wurtzite beryllium selenide by DFT (r2SCAN) => bulk modulus B<sub>0</sub> 79 GPa; vs measured: BeSe (zincblende, F-43m): bulk modulus = 92 GPa
WCo<sub>6</sub>Al<sub>5</sub> (space group Cmmm, orthorhombic) by DFT (r2SCAN) => bulk modulus B<sub>0</sub> 190 GPa
V<sub>2</sub>WMoC<sub>3</sub> (space group Cm, monoclinic) by DFT (r2SCAN) => bulk modulus B<sub>0</sub> 269 GPa
Mg3Pd2In2 (space group R-3m) by DFT (r2SCAN) => bulk modulus B<sub>0</sub> 76 GPa
Ni<sub>2</sub>Se<sub>3</sub>O<sub>8</sub> (space group C2/c, monoclinic) by r²SCAN+U => bulk modulus B<sub>0</sub> 49 GPa
Fe<sub>2</sub>Rh<sub>5</sub>Pd (space group I4/mmm, tetragonal) by DFT (r2SCAN) => bulk modulus B<sub>0</sub> 236 GPa
HfZr<sub>3</sub>C<sub>2</sub>S<sub>2</sub> (space group P3m1, trigonal) by DFT (r2SCAN) => bulk modulus B<sub>0</sub> 175 GPa
Sc3MgAg4 (space group P4/mmm) by DFT (r2SCAN) => bulk modulus B<sub>0</sub> 82 GPa
MgH<sub>2</sub>P<sub>2</sub>O<sub>6</sub>·4H<sub>2</sub>O (space group P-1, triclinic) by r²SCAN+rVV10 => bulk modulus B<sub>0</sub> 41 GPa
Ba<sub>3</sub>MgRh<sub>2</sub>O<sub>9</sub> (space group P6<sub>3</sub>/mmc, hexagonal) by DFT (r2SCAN) => bulk modulus B<sub>0</sub> 117 GPa
W<sub>2</sub>Mo<sub>6</sub>Cr (space group P-3m1, trigonal) by DFT (r2SCAN) => bulk modulus B<sub>0</sub> 255 GPa
Sc<sub>6</sub>Co<sub>5</sub>Rh (space group Cmmm, orthorhombic) by DFT (r2SCAN) => bulk modulus B<sub>0</sub> 107 GPa
Sr<sub>4</sub>VMoO<sub>8</sub> (space group C2/m, monoclinic) by r²SCAN+U => bulk modulus B<sub>0</sub> 134 GPa
Ba<sub>2</sub>GeS<sub>3</sub>F<sub>2</sub> (space group Pnma, orthorhombic) by DFT (r2SCAN) => bulk modulus B<sub>0</sub> 46 GPa
Zr<sub>4</sub>Co<sub>3</sub>Ni (space group Pmm2, orthorhombic) by DFT (r2SCAN) => bulk modulus B<sub>0</sub> 132 GPa
AgGaSnSe<sub>4</sub> (space group I-4, tetragonal) by r²SCAN+rVV10 => bulk modulus B<sub>0</sub> 34 GPa
La<sub>5</sub>Pt<sub>2</sub>As (space group I4/mcm, tetragonal) by DFT (r2SCAN) => bulk modulus B<sub>0</sub> 57 GPa
Sc<sub>6</sub>Co<sub>5</sub>Ru (space group Immm, orthorhombic) by DFT (r2SCAN) => bulk modulus B<sub>0</sub> 105 GPa
double perovskite LiLa<sub>2</sub>RuO<sub>6</sub> by DFT (r2SCAN) => bulk modulus B<sub>0</sub> 105 GPa
TaNbMo2 (space group Fm-3m) by DFT (r2SCAN) => bulk modulus B<sub>0</sub> 235 GPa
stannite copper manganese tin sulfide by DFT (r2SCAN) => bulk modulus B<sub>0</sub> 72 GPa
rhombohedral Sb2Se3 (space group R-3m) by r²SCAN+rVV10 => bulk modulus B<sub>0</sub> 36 GPa; vs measured: Sb2Se3 (Pnma): bulk modulus = 30 GPa (powder, pressure-volume equation of state)
La3Sc (space group I4/mmm) by DFT (r2SCAN) => bulk modulus B<sub>0</sub> 30 GPa
IrGa<sub>2</sub>Ge (space group Cmcm, orthorhombic) by DFT (r2SCAN) => bulk modulus B<sub>0</sub> 130 GPa